Simulation summary

MACE-MPA-0+D3(BJ) (machine-learned potential) gives β-Sb2Te3 (under an applied pressure of 2 GPa) a volume of 29.1 Å³/atom. In the lab, Sb2Te3 (R-3m) at ambient pressure shows a volume of 31.24 Å³/atom (diffraction).